First-principles data

| crystal | symmetry | case | theory | remark | result | lab value |
|---|---|---|---|---|---|---|
| Li2TiO3 | R-3c, no. 167 | - | HSE06 | - | optical dielectric constant 4.99; lowest optical phonon frequency at Γ -139 1/cm; frequency of the highest optical mode at the Γ point (LO–TO splitting included) 828 1/cm | - |
| Ca2Pt3O8 | R-3m, no. 166 | temperature: 300 | HSE06 | - | lattice thermal conductivity (LTC) along the highest-LTC direction, HSE06-BTE, 300 K 36.51 W m⁻¹ K⁻¹; isotopically pure mean κL at 300 K (HSE06, BTE) 30.10 W m⁻¹ K⁻¹; τ_4ph⁻¹/τ_tot⁻¹ for heat-carrying phonons at T = 300 K (HSE06, Boltzmann equation) 2.8 %; phonon MFP at 50% of cumulative κL at 300 K from the HSE06 Boltzmann transport equation 128.9 nm; κ_lat (a axis, 300 K, HSE06 BTE) 36.51 W m⁻¹ K⁻¹; κ_lat along the b axis at 300 K from the phonon Boltzmann equation in HSE06 36.51 W m⁻¹ K⁻¹ | - |
| PtAuTe4 | P-3m1, no. 164 | - | r2SCAN+rVV10 | - | mean atomic volume 25 Å^3/atom | - |
| LaZnSb2 | P21/c | (110) surface | r2SCAN+rVV10 | - | workfunction 4.1 eV | - |
| ScTiRuRh | F-43m, no. 216 | - | r2SCAN | - | ρ 8.01 g/cc; energy above the lowest-energy combination of other phases 103 meV per atom; energy of cohesion 5.95 eV atom⁻¹; N(EF) 0.27 per eV per atom | - |
| La3AlO | Pm-3m, no. 221 | - | r2SCAN | - | mean atomic volume 26 Å^3/atom | - |
| GaV(BO3)2 | R-3 | temperature: 300 | Boltzmann equation in r2SCAN | without scattering by spins | average κL (r2SCAN, 300 K) 18.3 W m⁻¹ K⁻¹; κ_lat along the lowest-conductivity axis (T = 300 K, BTE, r²SCAN) 17.36 W m⁻¹ K⁻¹; lattice thermal conductivity anisotropy ratio κ_max/κ_min at 300 K (BTE, r2SCAN) 1.08 | - |
| MgInBr3 | Pnma, no. 62 | - | r2SCAN+rVV10 | - | mean atomic volume 28 Å^3/atom | volume = 28.69 Å³/atom (diffraction) |
| CsAsTeO6 | P312 | - | DD-r2SCANH with spin-orbit coupling | - | calculated band gap 6.8 eV | - |
| Zr2CI2 | P-3m1, no. 164 | - | r2SCAN+D4 | - | shear modulus 30 GPa; E 75 GPa | - |
| Cd2ZnI6 | P21/c, no. 14 | - | r2SCAN | - | magnetic moment per atom 0.0 Bohr magnetons per atom | - |
| CsRbCa2H6 | Fm-3m, no. 225 | - | r2SCAN | - | ρ 2.67 g/cc; energy above the lowest-energy combination of other phases 9 meV per atom; energy of cohesion 2.47 eV atom⁻¹ | - |
| Ga4SiTe4 | I-4 | - | HSEsol | - | enthalpy of formation -0.3 eV atom⁻¹ | - |
| Ba4MnNb3O12 | Im-3m, no. 229 | - | r2SCAN | - | enthalpy of formation -3.1 eV atom⁻¹ | - |
| GaAlP2 | I-42d | (102) surface | r2SCAN | - | E_vac − E_VBM 5.8 eV | - |
| SrSn2S3 | Imm2, no. 44 | - | r2SCAN+rVV10 | - | enthalpy of formation -1.1 eV atom⁻¹ | - |